According to PBE, yttrium niobate (space group P2/c) (-1.5% isotropic strain within the (010) plane) has an atomic volume of 12.3 Å^3/atom. When unstrained YNbO4 (C2/c) is measured, the volume is 12.36 Å³/atom (diffraction).
According to PBEsol, Nb6WC2O5 (space group P3m1) has a density of states within about 0.4 eV of the Fermi energy of 0.342 states/eV per atom.
At the PBE+U level, SrV3O7 (space group Pmmn) shows an E_f of -2.71 eV atom⁻¹.
According to HSE06@PBE, Ga3P2N (space group Cc) (+1% uniaxial strain along [100]) has a calculated smallest valence-to-conduction band gap at the same k-point of 1.906 eV.
At the PBEsol level, ordered SrHf0.5Ti0.5O3 (space group Amm2) (remark: doubtful) shows a m_h* (harmonic average over directions) of 1.227 m0.
At the revPBE+D3(BJ) level, MgCu2O4 (space group I41/a) shows a m_e* of 2.43 m0.
At the PET-MAD-S 1.6 (machine-learned potential) level, AgGa2 (space group P4/mmm) shows an atomic volume of 17.9 Å^3/atom.
According to PBE+D3(BJ), ordered MoSe1.5Te0.5 (space group P3m1) (+1% isotropic strain within the (0001) plane) has a lowest zone-centre optic mode frequency (negative when imaginary) of 30.14 cm^-1.